| formula | symmetry | measured | method | result |
|---|---|---|---|---|
| RbYW2O8 | P-3m1 | - | hybrid DFT (HSE06) | theoretical least direct gap 6.36 eV; density 4.51 g/cm³; energy above competing phases -12 meV/atom |
| K₂AgCl₃F₂ | P4/mmm | - | DFT (r2SCAN) | theoretical least direct gap 1.03 eV |
| Hg4OF2 | I-42d | - | hybrid DFT (HSE06) | theoretical least direct gap 2.31 eV |
| Cu2AlCrO4 | P-3m1 | Cu2AlCrO4 (alloy, R-3m): smallest direct gap = 3.17 eV (film, transmittance) | r²SCAN+U | theoretical least direct gap 2.34 eV |
| Li₄GeO₄ | P-1 | - | hybrid DFT (HSE06) | theoretical least direct gap 6.00 eV |
| Ba(OH)2·3H2O | Pm | - | hybrid DFT (HSE06) | theoretical least direct gap 6.91 eV |
| WI₂Cl₄ | P-1 | - | HSEsol | theoretical least direct gap 0.75 eV; density 4.46 g/cm³ |
| MgBe₂H₆ | C2/c | - | DFT (r2SCAN) | theoretical least direct gap 5.45 eV |